Computed values

compound & space group & case & method & result & experimental value \\
\hline
Nb$_4$CN$_4$ & I4/m, tetragonal & - & PBEsol & calculated band gap 0.00 eV & - \\
S1 Se1 Te1 Zn3 & P3m1 & biaxially strained by +0.75% in the ordered crystal's own (0001) plane & PBE & lattice constant a 4.128 Å; lattice constant c 9.995 Å & - \\
ZrTa & Cmmm, orthorhombic & (010) facet, 14.3 Å thick film & PBEsol & mean distance to the nearest neighbour 2.854 Å; distance between the film's outermost nuclei 12.28 Å; shortest distance between two atoms 2.700 Å & - \\
2H-SnS$_2$ & - & 2D slab, thickness of 3 layers & r²SCAN+D3(BJ) & ionization potential 6.99 eV & SnS2 (P-3m1): ionisation energy = 6.44 eV (single crystal, 300 K, slight surface contamination, possible band bending, XPS) \\
MnP-type NiSi & - & - & PBEsol & lattice constant a 5.118 Å; lattice constant b 3.353 Å; lattice constant c 5.508 Å & a = 5.175, b = 3.332, c = 5.609 Å (diffraction, on the paper's own axes) \\
löllingite-type RuAs$_2$ & - & neutral interstitial oxygen, 24-atom supercell & HSE06@PBE & calculated widest gap near the Fermi level 0.760 eV; calculated gap between filled and empty levels 0.760 eV & undoped RuAs2 (Pnnm): band gap = 0.69 eV (powder, temperature-dependent resistivity) \\
CuH & P63mc & (10-10) surface, 7.3 Å film & PBE+D3 & ionization potential 4.34 eV & - \\
body-centered cubic W & - & chromium on a lattice site, sublattice concentration 1/32 & PBE & lattice constant a 3.175 Å; mean distance from the doped site to its 8 nearest neighbours 2.724 Å; change in volume per atom -0.738 % & - \\
L11 PtCu & R$\bar{3}$m, rhombohedral & neutral interstitial oxygen, 32-atom simulation cell, Pt-rich chemical potentials & SevenNet-0 (machine-learned potential) & formation energy -0.28 eV & - \\
TaVC & P3m1, trigonal & (11$\bar{2}$0) facet, 4.5 Å thick film & PBE & mean distance to the nearest neighbour 2.024 Å; distance between the film's outermost nuclei 3.029 Å; shortest distance between two atoms 1.962 Å & - \\
BN & P$\bar{6}$m2, hexagonal & neutral vacant boron site (site 1 of 2), 36-atom simulation cell, B-rich chemical potentials & rev-vdW-DF2 & formation energy 10.03 eV & - \\
InGaAlN$_3$ & Cm, monoclinic & (010) facet, 4.9 Å thick film & HSE06@PBE & calculated band gap 1.87 eV & - \\